* BaRhO6I [P312], neutral H interstitial defect, 27-site supercell: HSE06 calculated gap between the highest occupied and lowest unoccupied levels 1.478 eV, total spin magnetic moment of the cell 1 μB, largest on-site spin moment 0.167 μB
* stannite-type Cu2HgGeS4, P-for-Hg substitution, site fraction 1/4: PBEsol calculated gap between the highest occupied and lowest unoccupied levels 0.000 eV
* HgZn7S4Te4 [P3m1]: HSE03 calculated gap between the highest occupied and lowest unoccupied levels 0.123 eV
* Cs7KCd4Pb4 [Cm], middle dopant–dopant configuration: LDA calculated gap between the highest occupied and lowest unoccupied levels 0.039 eV
* Cd2Sn2AsSb3 [C2], neutral Cd-on-As antisite, 32-atom cell: HSE06 calculated gap between the highest occupied and lowest unoccupied levels 0.000 eV
* y-Y2Si2O7, Ti-for-Y substitution, site fraction 1/8: r²SCAN+D3(BJ)-ATM calculated gap between the highest occupied and lowest unoccupied levels 1.118 eV
* CuH3NCl [I2_13], neutral Cl vacancy, 48-site supercell: sX-LDA calculated gap between the highest occupied and lowest unoccupied levels 0.665 eV, total spin magnetic moment of the cell 1 μB, largest on-site spin moment 0.196 μB
* La5Y3S8 [R-3m], P-for-S substitution (next to 3 La and 3 Y), 6.25% P doping: HSE06 calculated gap between the highest occupied and lowest unoccupied levels 0.000 eV
* Mg2Si [Fm-3m]: PBEsol calculated gap between the highest occupied and lowest unoccupied levels 0.102 eV, calculated maximum gap around the Fermi energy 0.297 eV [measured: band gap 0.77 eV (extrapolated to 0 K)]
* Hf3Se2, neutral Hf vacancy (10-fold site) in a sheet, 20-atom cell: LDA calculated gap between the highest occupied and lowest unoccupied levels 0.000 eV
* SnGe8Si3 [C2], Pb-for-Ge substitution (site 4 of 5), site fraction 1/24: optB88-vdW calculated gap between the highest occupied and lowest unoccupied levels 0.157 eV
* Ga2Te5 [I4/m], Cr-for-Ga substitution, site fraction 1/8: HISS calculated gap between the highest occupied and lowest unoccupied levels 1.007 eV, total spin magnetic moment of the cell 3 μB, largest on-site spin moment 3.640 μB
* MnCN2 [R-3m], P-for-N substitution, site fraction 1/16: PBEsol calculated gap between the highest occupied and lowest unoccupied levels 0.134 eV
* 6H-ZnS, Ge-for-S substitution (site 1 of 3), site fraction 1/24: HSE06 calculated gap between the highest occupied and lowest unoccupied levels 0.000 eV
* SrCaSn2Te4 [P2/m], Bi-for-Sn substitution (site 1 of 2), site fraction 1/8: HSE06 calculated gap between the highest occupied and lowest unoccupied levels 0.000 eV
* InAl5P5Sb [Cm], neutral P vacancy (site 3 of 5), 36-atom cell: PBEsol calculated gap between the highest occupied and lowest unoccupied levels 0.000 eV
* Cu2CoSnSe4 [I-42m], Ge-for-Sn substitution, site fraction 1/4: LDA calculated gap between the highest occupied and lowest unoccupied levels 0.000 eV
* GeSi2 [P63/mmc], Sb substituting for Ge, 1 in 12: TM calculated gap between the highest occupied and lowest unoccupied levels 0.000 eV
* Ag2O3 [Fdd2], Se-for-Ag substitution, 25% Se doping: HSE06 calculated gap between the highest occupied and lowest unoccupied levels 0.000 eV
* keatite (SiO2) [P4_32_12], Ga-for-Si substitution (site 1 of 2), site fraction 1/12: HSE06 (remark: doubtful) calculated gap between the highest occupied and lowest unoccupied levels 0.189 eV
* Sn3Si13 [Pm], Ga-for-Sn substitution (site 2 of 3), site fraction 1/6: HSE06 calculated gap between the highest occupied and lowest unoccupied levels 0.000 eV
* stannite Cu2HgSnTe4, W-for-Hg substitution, site fraction 1/4: LDA calculated gap between the highest occupied and lowest unoccupied levels 0.000 eV
* Ag2GeSTe2 [Cm], Hg-for-Ag substitution, site fraction 1/12: LDA calculated gap between the highest occupied and lowest unoccupied levels 0.000 eV
* ScAgSn2Se4 [P2/m]: LDA calculated gap between the highest occupied and lowest unoccupied levels 0.044 eV